Calculated properties

MoSr3O6 (space group P21/c), (100) in-plane biaxial strain of +2% by DFT-r2SCAN → atomic volume 15.1 Å3/atom
Cu6LuSe8 (space group Fm-3m) by DFT-r2SCAN → atomic volume 26.1 Å3/atom
Ga3Al5Fe6 (space group Pm) by DFT-PBEsol → atomic volume 13.1 Å3/atom
CdI2-type HfSe2 by r2SCAN+D3(BJ) → atomic volume 25.1 Å3/atom
MoSTe (space group Imma) by DFT-PBEsol → atomic volume 19.7 Å3/atom
AlNaSe2 (space group I-42d), -0.8% uniaxial strain parallel to [110] by DFT-r2SCAN → atomic volume 26.2 Å3/atom [experimental value: unstrained AlNaSe2 (C2/c): volume = 24.88 Å³/atom (diffraction)]
Zr3PtS4Te4 (space group P2/m) by rev-vdW-DF2 → atomic volume 25.8 Å3/atom
NiPt4Fe4 (space group I4/mmm), at p = 16 GPa by EAM (force field) → atomic volume 11.6 Å3/atom
ScPdSb2 (space group P4/nmm) by DFT-HSE06 → atomic volume 21.4 Å3/atom
half-Heusler PtTiGe (space group F-43m), (110) in-plane biaxial strain of -1.2% by PET-OMat-S (machine-learned potential) → atomic volume 17.7 Å3/atom
Pd5Co (space group Cmmm) by PET-OMat-S (machine-learned potential) → atomic volume 14.7 Å3/atom
FeN3O3Br (space group P63mc) by rVV10 → atomic volume 17.3 Å3/atom